Calculated properties

crystal	symmetry	system	method	result	observed
La2YGa	P4/mmm	-	r²SCAN	ΔHf -0.28 eV atom⁻¹	-
CaMg15Ge16AsN31	P1	-	r²SCAN	ρ_calc 4.44 g/cc; energy relative to the most stable decomposition products 59 meV per atom; E_coh 4.44 eV atom⁻¹	-
Al4CaHf4Mg3O24Y4	I-4	-	an estimate of Ce³⁺'s light (PBEsol ΔSCF and a learned potential's force constants)	estimated Stokes shift of the Ce³⁺ emission 0.16 eV; estimated FWHM of each of the two Ce³⁺ emission bands at room temperature 170 meV	-
Fe2MgO4	C2221	-	r²SCAN	volume per atom 10.4 A^3/atom	Fe2MgO4 (P4122): volume = 9.98 Å³/atom (diffraction)
Hg4MgS4Se	P21	-	r2SCAN+rVV10	ionisation energy of a hydrogen-like donor 4.3 meV; donor Bohr radius 104.9 Å; total (electronic + ionic) dielectric constant ε0 for screening of a point charge 16.0	-
CaN4SrTiZr	P4mm	-	HSEsol	volume per atom 14.8 A^3/atom	-
O2Ti	Pbca	-	HSE06	computed Eg 3.71 eV	O2Ti (phase not stated): band gap = 3.2 eV
SiTe2Tl	I-42m	-	r2SCAN+rVV10	ΔHf -0.16 eV atom⁻¹	-
CaLi2Ni3O8	P4332	-	r²SCAN	ΔHf -1.59 eV atom⁻¹	-
Pt6Sb (11-20) surface	P63/m	-	r²SCAN	vacuum work function 5.13 eV	-
N4SiSnZn2 (010) surface	Pc	-	r²SCAN	surface energy 1.84 J/m^2	-
BeCu7Sc4 (01-12) surface	P-3m1	-	r²SCAN	vacuum work function 3.27 eV	-
ZnSb2O4	P42/mbc	-	HSE06	computed lowest direct bandgap 3.58 eV	-
BCo47FeSi23	P1	-	r²SCAN	modulus of rigidity 110 GPa; E 284 GPa	-
ZrTi2N3	P-3m1	(10-12) surface, slab: large	r²SCAN	H adsorption energy (r2SCAN) -0.35 eV	-
BaO6SrTi2	R3m	-	r²SCAN	ρ_calc 5.54 g/cc; energy relative to the most stable decomposition products 9 meV per atom; E_coh 6.43 eV atom⁻¹	-